* PuNTe [P4/nmm]: HSE06 magnetic moment 1.19 μB per atom
* KSiO2H [Cmcm]: HSE06 (remark: doubtful: it relaxed to a cell whose proportions differ from the given one's by over 8%) formation energy -1.50 eV per atom
* Zr3S [P6_322]: LDA elastic constant C44 42.58 GPa, Poisson's ratio (Hill average) 0.351, longitudinal speed of sound in a polycrystal 5.440 km/s, transverse speed of sound in a polycrystal 2.607 km/s, elastic Debye temperature 318.0 K
* Sc2O3 (scandium(III) oxide) [Pbca]: HSE06 calculated smallest direct gap 5.813 eV; vs expt.: Sc2O3 (Ia-3): band gap = 6.3 eV
* TaVSi6C8 [Pm], [100] axis strained uniaxially by -3%: r2SCAN lattice constant a 5.227 Å, lattice constant b 3.139 Å, lattice constant c 10.68 Å, density 4.785 g/cm³, mean distance to the nearest neighbour 1.881 Å, shortest distance from Ta to its first shell of neighbours 2.038 Å
* CuCd2GaTe4 [I-42m]: HSE06 calculated smallest direct gap 1.345 eV, shear modulus (Hill average) 19.25 GPa, Young's modulus (Hill average) 50.28 GPa, elastic constant C11 56.47 GPa, elastic constant C12 32.20 GPa, elastic constant C13 36.90 GPa
* MnPdP [Pmmn], parallel magnetic moments: LDA+SOC magnetic moment 0.60 μB per atom
* KSc2NbO6 [R3]: PBEsol median energy of the optical transitions 7.382 eV
* ZrNbGaC [P3m1], P3m1-type order, 33% pairs of dissimilar atoms: r2SCAN volume 15.6 Å³ per atom
* V4TiC5 [R-3m], (0001) in-plane biaxial strain of +2%: r2SCAN calculated band gap 0.00 eV
* β-KrF2 [P42/mnm], at 2 GPa: r2SCAN+D3(BJ) electron effective mass 0.92 electron masses
* RbMg4Bi3 [P4/mmm]: PBEsol hole mass (harmonic mean over directions) 0.339 m_e, shear modulus (Hill average) 12.09 GPa, Young's modulus (Hill average) 30.71 GPa, elastic constant C11 55.46 GPa, elastic constant C12 9.05 GPa